First-principles data

At the PBEsol+D3(BJ) level, rhombohedral GeSbSe3 in R-3, #148 shows a formation energy of -0.2 eV atom⁻¹. At the GGA-PBEsol level, tetragonal intermetallic RuPt2AgAl2 in P-4m2, #115 shows a V/N of 17 Å³ per atom. According to SOGGA, gamma-CuI in F-43m has a calculated electronic band gap of 1.2 eV. As measured, it has a band gap of 3.06 eV (sphalerite, 298 K). According to PET-OMAD-S (machine-learned potential), orthorhombic platinum bismuth telluride PtBiTe in Pmn21, #31 (remark: without LO-TO splitting) has a maximum zone-center phonon frequency (no LO-TO splitting) of 160 cm⁻¹. At the HSE level, cubic O8SiSn6 in F-43m, #216 (at 5 GPa) (remark: without LO-TO splitting) shows a maximum zone-center phonon frequency (no LO-TO splitting) of 897 cm⁻¹. According to GGA-PBEsol, Hf2GeN in P63/mmc (-1.2% biaxial strain in the (0001) plane) has a V/N of 15 Å³ per atom. At the GGA-PBEsol level, orthorhombic nickel germanide Ni5Ge in Cmmm, #65 (on the lattice of Ni5Si) shows a magnetic moment of 0.0 μ_B/atom. At the GGA-PBEsol level, tetragonal intermetallic Mo2RuNi in I4/mmm, #139 shows a density of electronic states g(E) within roughly 0.2 eV on either side of the Fermi level of 0.533 states/eV per atom, an average vF of 6.285 10⁵ m/s, a modulus of rigidity (Hill average) of 131.9 GPa, a Young's modulus (Voigt–Reuss–Hill average) of 343.0 GPa, a polarization-averaged intraband plasma energy of 6.766 eV and a ħω_p,ab of 7.114 eV. At the PET-OMAD-S (machine-learned potential) level, rhombohedral potassium lithium copper phosphide KLi2Cu3P2 in R-3m, #166 shows a stiffness matrix element C44 of 36.33 GPa, a Poisson's ratio (Hill) of 0.270, an isotropic aggregate VP of 4.413 km s⁻¹, a speed of sound (shear waves, polycrystal) of 2.478 km s⁻¹ and a Debye characteristic temperature from elastic data of 319.7 K. At the LDA level, Al3PAs2 in P3m1 (+2.4% biaxial strain in the (0001) plane) shows an energy difference ΔE with respect to the unstrained lattice of 12.96 meV per atom and an average in-plane stress (tensile positive) of 3.886 GPa. At the WC level, tetragonal lutetium iron silicide LuFe2Si2 in I4/mmm, #139 (remark: without LO-TO splitting) shows a maximum zone-center phonon frequency (no LO-TO splitting) of 438 cm⁻¹. According to MGGAC, 8H-silicon carbide in P63mc, #186 (at 2.5 GPa) has a calculated Eg^dir of 3.630 eV. Measurements on SiC (3C, F-43m) at ambient pressure find a smallest direct gap of 6.0 eV (298 K). According to r²SCAN, AlB2-type vanadium diboride (+1.5% shear strain between [0001] and [1-100]) has a density of electronic states g(E) within roughly 0.2 eV on either side of the Fermi level of 0.383 states/eV per atom, an average vF of 5.098 10⁵ m/s, an energy difference ΔE with respect to the unstrained lattice of 1.246 meV per atom and a tangential stress of 3.478 GPa. According to GGA-PBEsol, rhombohedral Al4BiGaP4 in R3m, #160 (remark: without LO-TO splitting) has a maximum zone-center phonon frequency (no LO-TO splitting) of 440 cm⁻¹. At the r²SCAN level, monoclinic intermetallic Zn3PdAg in C2/c, #15 (on the lattice of Ni3PdAg) (remark: without LO-TO splitting) shows a maximum zone-center phonon frequency (no LO-TO splitting) of 278 cm⁻¹. At the r²SCAN level, thortveitite (Sc2Si2O7) in C2/m (remark: doubtful: two programs disagree under PBEsol) shows an average lattice thermal conductivity at 300 K of 10.28 W/(m·K) and a mean κ_lat of the monoisotopic crystal at T = 300 K of 10.29 W/(m·K). Experiment gives it a thermal conductivity of 9.3 W/(m K) (polycrystal, 295 K, steady-state thermoreflectance). At the MACE-MPA-0 (machine-learned potential) level, Mg2NbPd3 in P4/mmm (+2% biaxial strain in the (100) plane) shows a V/N of 17 Å³ per atom. At the GGA-PBEsol level, MoWO3 in R3c shows a bulk elastic modulus of 306 GPa. At the r²SCAN level, monoclinic GeO7Sc2Si in Cm, #8 (-1.5% biaxial strain in the (001) plane) shows a lattice constant a of 6.429 Å, a b of 8.470 Å, a c of 4.868 Å, a ρ of 3.875 g/cm^3, an average nearest-neighbor distance of 1.743 Å and a distance from germanium to the closest atom in its first coordination shell of 1.739 Å. According to GAM, hexagonal intermetallic Zr2In in P63/mmc, #194 has a bulk elastic modulus of 100 GPa. According to GGA-PBEsol, hexagonal RuScSi has a V/N of 15 Å³ per atom. At the GGA-PBEsol level, orthorhombic intermetallic TaW3Ru2 in Cmmm, #65 (remark: without LO-TO splitting) shows a maximum zone-center phonon frequency (no LO-TO splitting) of 225 cm⁻¹. According to r²SCAN, orthorhombic ordered Ba0.5Sr0.5O2 in Cmmm, #65 has a reciprocal of the direction-averaged inverse hole effective mass of 2.643 mₑ. According to r²SCAN, tetragonal barium ruthenium antimonide BaRuSb in P4/nmm, #129 has a density of electronic states g(E) within roughly 0.2 eV on either side of the Fermi level of 0.739 states/eV per atom. According to BEEF-vdW, orthorhombic rubidium potassium gold phosphide RbKAuP in Ama2, #40 has a formation energy of -0.5 eV atom⁻¹. At the GGA-PBEsol level, cubic PS3Sc4 in Pm-3m, #221 shows a density of electronic states g(E) within roughly 0.4 eV on either side of the Fermi level of 0.423 states/eV per atom, a modulus of rigidity (Hill average) of 64.32 GPa, a Young's modulus (Voigt–Reuss–Hill average) of 161.4 GPa, a frequency of the highest optical mode at Γ in the computed cell of 359.3 cm⁻¹, a ΔE_mix vs. Fm-3m ScS and Fm-3m ScP of -35.92 meV per atom and a Poisson's ratio (Hill) of 0.255. At the r²SCAN level, Li3WO3F3 in R3 shows a Debye characteristic temperature from elastic data of 420.8 K. At the LDA level, rutile titanium dioxide shows a static k value of 193. In experiments on it, the static permittivity is 114 (rutile, pigment). According to GW (G0W0 from HSE06), trigonal S2Se4SnZr2 in P3m1, #156 has a calculated electronic band gap of 1.2 eV. According to r²SCAN, monoclinic Bi3Fe2Pd2SbZr4 in C2, #5 (on the lattice of Zr4Fe2Ni2Bi3Sb) has a calculated Eg^dir of 1.154 eV. According to MS-B86bl, α-beryllium oxide (+1% biaxial strain in the (10-10) plane) has a calculated electronic band gap of 7.7 eV. When unstrained BeO (P63mc) is measured, the band gap is 10.6 eV. According to r²SCAN, tetragonal ordered CdSi0.5Ge0.5P2 in I-4, #82 has a bulk elastic modulus of 79 GPa.